Simulation summary

According to HSE06 hybrid DFT, Ge1 Ta1 V1 (Imma) has a theoretical band gap of 0.00 eV.
At the TPSS level, Al1 Cu1 Ni1 Zr1 (F-43m) shows a theoretical band gap of 0.00 eV.
According to WC, Ba2 Ca1 Ge1 Te4 (P2/m) has a theoretical band gap of 1.50 eV.
According to r2SCAN meta-GGA, Ba2 O6 Sb1 Tl1 (I4/m) has a theoretical band gap of 0.77 eV.
At the GGA-PBEsol level, Fe1 S1 Sb1 (Pmn21) shows a theoretical band gap of 0.00 eV.
According to SCAN, Au2 S4 Si1 Zn1 (I-4) has a theoretical band gap of 0.85 eV.
Measurements on Al1 Ca1 N3 Si1 (alloy, Cmc21) find a band gap of 5.0 eV. At the r2SCAN meta-GGA level, Al1 Ca1 N3 Si1 (P21) shows a theoretical band gap of 3.83 eV.
According to HSE06 hybrid DFT, Co2 Cu1 Mn1 N1 (P4/mmm) has a theoretical band gap of 0.00 eV.